- Ba2TaSbO6 in R3: HSE06 calculated least direct gap 3.86 eV, calculated band gap with spin-orbit coupling 3.31 eV
- Nd4Si2O7Te2Se in I41/amd: r2SCAN density 6.34 g/cm³
- SmCo2P2 in Pnma: r2SCAN volume 15.1 Å³ per atom
- sodium peroxide (NaO) in R-3m: r2SCAN bulk modulus 51 GPa
- Ga16RhSn6SbO40 in P1: r2SCANh formation energy -1.88 eV per atom
- Mg2HgCdS4 in I-42m: r2SCAN, without spin-orbit coupling, over all directions electron effective mass 0.23 electron masses
- SrMg5N4 in P-3m1: HSE06 formation energy -0.66 eV per atom
- lithium indium oxide (LiInO2) in R-3m: HSE06 calculated band gap 3.98 eV; vs experiment: LiInO2 (I41/amd): optical gap = 4.0 eV (from a Tauc plot, at an unstated temperature, by diffuse reflectance, on a powder)
- Hf2Te11 in C2/m, element: Te: r2SCAN mean screening shift of Te 3d5/2 0.27 eV
- LaAlBr6 in P4122, (100) surface: r2SCAN surface energy 0.12 J/m²
- Zr4C3Te2 in P-3m1: r2SCAN volume 18.3 Å³ per atom
- Ba2LaO3 in Immm: r2SCAN density 6.53 g/cm³, energy above competing phases 60 meV/atom, cohesive energy 5.62 eV/atom, states at Fermi level 0.27 per eV per atom
- GaTaF6 in P1: HSE06 calculated least direct gap 5.37 eV
- Hf2ZrIn2N2 in R-3m: r2SCAN density 10.11 g/cm³, energy above competing phases 134 meV/atom, cohesive energy 5.82 eV/atom, states at Fermi level 0.58 per eV per atom
- Sc2S3 in P21/m, (001) surface: r2SCAN+rVV10 surface energy 0.18 J/m²
- Na2Li3Fe5O10 in R-3m: r2SCAN+U+rVV10 density 4.36 g/cm³, energy above competing phases 20 meV/atom